Measurements on unstrained ZnSe (wurtzite, P63mc) find a band gap of 2.8 eV. Within HSE06@PBE, ZnSe in P6₃mc (on the lattice of ZnS) is found to have a calculated band gap Eg of 3.12 eV.

Within DFT-PBEsol, D023 Pd₃Tl (+1.5% biaxial strain in the (110) plane, other dimensions held) is found to have a mean NN distance of 2.833 Å, a shortest Pd–neighbor distance in the first coordination shell of 2.828 Å and a distance from Pd to its farthest first-shell neighbor of 2.944 Å.

Within GLLB-SC, ZrSiC₂ in P3m1 (P3m1 order with 38% unlike pairs) is found to have a directional harmonic mean hole mass ⟨1/mh*⟩⁻¹ of 0.653 m₀.

GeSi9 in Cm was studied in GFN1-xTB (tight binding), where its average volume per atom equals 22.2 Å^3/atom.

Sr₂TiSnO₆ in Fm3̄m (+1% uniaxial strain along [110]) was studied in DFT-PBE, where its calculated minimum direct band gap equals 3.131 eV.

Within PBEsol+D3(BJ), Si2N2O in Cmc21 (+2% uniaxial strain along [001], other dimensions held) is found to have an E_strain of 4.355 meV per atom and a uniaxial normal stress (compression negative) of 6.014 GPa.

Ge₃Si₂C in Imm2 (at 5 GPa) was studied in DFT-PBEsol, where its DOS within ~0.2 eV of EF equals 0.096 states/eV per atom.

HfV₄C₂N₃ in R3m (at 8 GPa) was studied in TPSS, where its calculated band gap Eg equals 0.00 eV.

In the lab, unstrained InAs (F-43m) shows a volume of 27.79 Å³/atom (diffraction). Within DFT (LDA), InAs (-1.5% uniaxial strain along [111]) is found to have an average volume per atom of 27.2 Å^3/atom.

Within PET-OMat-S (machine-learned potential), zinc-blende Si₀.₅Ge₀.₅ in F4̄3m is found to have a G_Hill of 53.24 GPa, an E_Hill of 128.3 GPa, an energy difference ΔE with respect to the P3m1 phase of 1.31 meV per atom, a Hill-averaged Poisson ratio of 0.205, a Vickers hardness (empirical model) of 8.039 GPa and a polycrystalline longitudinal sound velocity of 6.135 km/s.

Within MACE-MPA-0 (machine-learned potential), Pb₅Ge₂Si₅ in P3m1 (at 6 GPa) is found to have an average volume per atom of 25.1 Å^3/atom.

Mg₃Zn₄O₇ in Imm2 was studied in DFT-PBEsol, where its conduction-band effective mass equals 0.25 m₀.

Within PBE0, ScAlO₃ in R3c is found to have a calculated band gap Eg of 7.50 eV.

HfNb₅N₆ in P6̄m2 was studied in DFT-r2SCAN, where its DOS within ~0.4 eV of EF equals 0.226 states/eV per atom.

Within DFT-PBEsol, RbMnTe₂ in I4̄m2 (+1% biaxial strain in the (100) plane) is found to have a DOS within ~0.2 eV of EF of 0.412 states/eV per atom, a ⟨vF⟩ of 3.719 10⁵ m/s, a spin polarization near the Fermi level of 99.99 % and a maximum local spin moment of 3.999 μ_B.

Within DFT-PBE, Fe4CoPtNi4 in Pm is found to have a shortest Ni–neighbor distance in the first coordination shell of 2.507 Å and a distance from Ni to its farthest first-shell neighbor of 2.639 Å.